{"compound": "AgZn₃GaSe₅", "space_group": "No. 1", "method": "r2SCAN+rVV10", "volume per atom [Å^3/atom]": 23.3}
{"compound": "caesium tellurate(001)", "space_group": "No. 62", "method": "r2SCAN+rVV10", "surface formation energy [J/m²]": 0.30}
{"compound": "LiGaO2", "space_group": "Pna21", "method": "r²SCAN", "DOS effective mass of electrons m_de [m_0]": 0.42, "DOS effective mass m_d* for holes [m_0]": 2.44, "minimum CB to CB+1 separation ΔE_min around the CBM [eV]": 3.13, "smallest principal value of the conduction-band effective mass tensor [m_0]": 0.41, "electron effective mass in the heaviest direction [m_0]": 0.45, "energy of the lowest opposite-spin conduction state above the conduction band minimum [eV]": 0.00}
{"compound": "GdAg₃Te₃", "space_group": "No. 148", "method": "r2SCAN+rVV10", "K_0 [GPa]": 43}
{"compound": "Ti3RuO8", "space_group": "Immm", "method": "r2SCAN+rVV10", "E_f [eV per atom]": -2.82}
{"compound": "Hg₄SeS₃", "space_group": "No. 152", "system": "neutral Hg vacancy (V_Hg)", "method": "r²SCAN", "change in net magnetic moment per vacancy [Bohr magnetons]": 0.00}
{"compound": "CaZn₂N₂(10-11)", "space_group": "No. 164", "method": "r²SCAN", "surface formation energy [J/m²]": 0.94}
{"compound": "Ge₂Te₃", "space_group": "No. 162", "method": "optB86b-vdW", "E_f [eV per atom]": -0.03}
{"compound": "HfCuSiAs", "space_group": "No. 129", "method": "r2SCAN+rVV10", "modulus of rigidity (G) [GPa]": 84, "tensile modulus [GPa]": 209}
{"compound": "FeSn4", "space_group": "P4/mmm", "method": "r²SCAN", "elongation of the Wulff shape": 1.07, "Wulff shape flatness": 1, "dominant facet family's share of the equilibrium crystal shape (ECS) area [%]": 39, "weighted surface energy of the Wulff shape [J/m²]": 0.62, "5 nm particle formation energy [eV per atom]": 0.255, "sphericity Ψ of the equilibrium particle shape": 0.94}
{"compound": "NbNiAs", "space_group": "No. 62", "method": "r²SCAN", "volume per atom [Å^3/atom]": 14.1}
{"compound": "Y₂NiAl₄Ge₂", "space_group": "No. 139", "method": "r²SCAN", "E_f [eV per atom]": -0.69}
{"compound": "RuBe7Ge8As16", "space_group": "P1", "system": "(1-20) surface", "method": "r²SCAN", "surface formation energy [J/m²]": 0.84}
{"compound": "Li₂In₂GeSe₆", "space_group": "No. 9", "method": "HSE06", "calculated lowest direct bandgap [eV]": 2.19, "bandgap calculated with spin–orbit coupling (SOC) [eV]": 2.11, "experiment": "band gap = 2.3 eV, optical gap = 2.3 eV (at an unstated temperature)"}
{"compound": "Y₃Zr₂Sb₃(10-11)", "space_group": "No. 193", "method": "r2SCAN+rVV10", "E_vac − E_F [eV]": 3.27}
{"compound": "B33 HfPt", "method": "r2SCAN+rVV10", "volume per atom [Å^3/atom]": 18.4, "experiment": "HfPt (Pm-3m): volume = 16.85 Å³/atom (diffraction)"}